Calculated properties

[hybrid DFT (HSE06)] rhombohedral Ca4NiO6 in R-3c, rhombohedral, Co atom occupying a Ni lattice site, 1 in 4 (remark: doubtful: it includes the strain energy of another functional's geometry): energy of substitution = -0.4 eV
[hybrid DFT (HSE06)] trigonal IrPt4Ni7 in P-3m1, trigonal: average DOS within approximately ±0.4 eV of the Fermi level = 0.343 states/eV per atom, spin polarisation in the vicinity of the Fermi level = -9.15 %, largest local spin magnetic moment μ_spin = 1.219 μB
[DFT (r2SCAN)] rhombohedral InGa4AlN6 in R3, rhombohedral, neutral antisite Al on the Ga sublattice (site 2 of 2), 24-atom cell, from the pure elements: formation enthalpy = -2.0 eV
[AM05] rhombohedral MnV2ZrO6 in R3, rhombohedral: largest local spin magnetic moment μ_spin = 4.370 μB
[HISS] Cs2Ni3S4 in Fmmm, (110) surface, 10.1 Å film: largest local spin magnetic moment μ_spin = 0.826 μB
[HSE06+D3(BJ)] 1T-VS2 in P-3m1: largest local spin magnetic moment μ_spin = 1.202 μB
[hybrid DFT (HSE06)] hexagonal Ba2Ga3Si(11-20) in P-6m2, hexagonal, 6.5 Å film (remark: doubtful: it includes the strain energy of another functional's geometry): surface energy per unit area = 0.8 J m-2
[MS-PBEl] triclinic In3Ga3AlSb7 in P1, triclinic, neutral In interstitial, 28-atom cell: calculated widest gap in the density of states around E_F = 0.255 eV, calculated energy separation between the highest filled and lowest empty states = 0.000 eV
[DFT (PBEsol)] PdTl2F6 in Fm-3m, (110) surface, 9.0 Å film: surface energy per unit area = 0.1 J m-2
[MEAM (force field)] MnCo8 in I4/mmm: polycrystalline shear modulus in the Voigt-Reuss-Hill approximation = 80.67 GPa, Young's modulus (Voigt–Reuss–Hill average) = 212.3 GPa, elastic stiffness c11 = 312.0 GPa, elastic stiffness c12 = 112.8 GPa, elastic stiffness c13 = 152.4 GPa, elastic stiffness c33 = 272.7 GPa
[BLYP] monoclinic GeSiN2O in Cc, monoclinic, Ga atom occupying a Si lattice site, 25% Ga: net spin magnetisation per cell = 1 μB, largest local spin magnetic moment μ_spin = 0.281 μB
[DFT (r2SCAN)] Au3Cu7 in P-1, neutral Cu-on-Au antisite (next to 2 Au and 10 Cu), 30-atom cell, Cu-rich: formation enthalpy = 0.1 eV
[r2SCAN+D3(BJ)] TaNbSe8ICl in P1: heat of formation = -0.6 eV/atom
[PBEsol+D3(BJ)] tetragonal BaGaAl in P4/nmm, tetragonal, In atom occupying a Ga lattice site, 1 in 8 (remark: doubtful: it includes the strain energy of another functional's geometry): energy of substitution = 0.2 eV
[HISS] Ni3Ge, film, in (100) orientation,, about 9 Å thick, with Pd for the outermost Ni: calculated E_gap = 0.0 eV
[DFT (PBEsol)] rhombohedral Ni3C: average DOS within approximately ±0.4 eV of the Fermi level = 0.617 states/eV per atom
[GAM] tetragonal Ru2CuO6 in P4_2/mnm, tetragonal, neutral H interstitial, 36-atom cell: average DOS within approximately ±0.4 eV of the Fermi level = 0.622 states/eV per atom
[hybrid DFT (HSE06)] monoclinic Ba4CaMg3Ge4 in Pm, monoclinic: mean Ca–neighbor distance (4 nearest neighbors) = 3.060 Å, mean Mg–neighbor distance (4 nearest neighbors) = 2.965 Å
[HSE12s] orthorhombic NbPdSi in Pnma, orthorhombic: average DOS within approximately ±0.4 eV of the Fermi level = 0.428 states/eV per atom
[DFT (r2SCAN)] La5Sn3Br in P63/mcm: cell parameter a = 9.720 Å, cell length c = 7.019 Å [measured: a = 9.637, c = 6.931 Å (diffraction)]
[hybrid DFT (HSE06)] orthorhombic La4GaSn3 in Pmm2, orthorhombic, Pb atom occupying a Ga lattice site, 1 in 4: average DOS within approximately ±0.4 eV of the Fermi level = 0.632 states/eV per atom
[HSE06+D3] HgHI in P1, sheet, 1 layer: thickness t measured between outermost atomic centres = 9.084 Å, cell parameter a = 4.330 Å, unit-cell edge length b = 4.331 Å
[MVS] Hf7TiC8 in P4/mmm, neutral Hf vacancy (site 4 of 4), 32-atom cell: average DOS within approximately ±0.4 eV of the Fermi level = 0.227 states/eV per atom
[EAM (force field)] tetragonal Ta4FePt in P4/mcc, tetragonal (remark: without LO-TO splitting): highest optical phonon frequency at Γ = 260 cm-1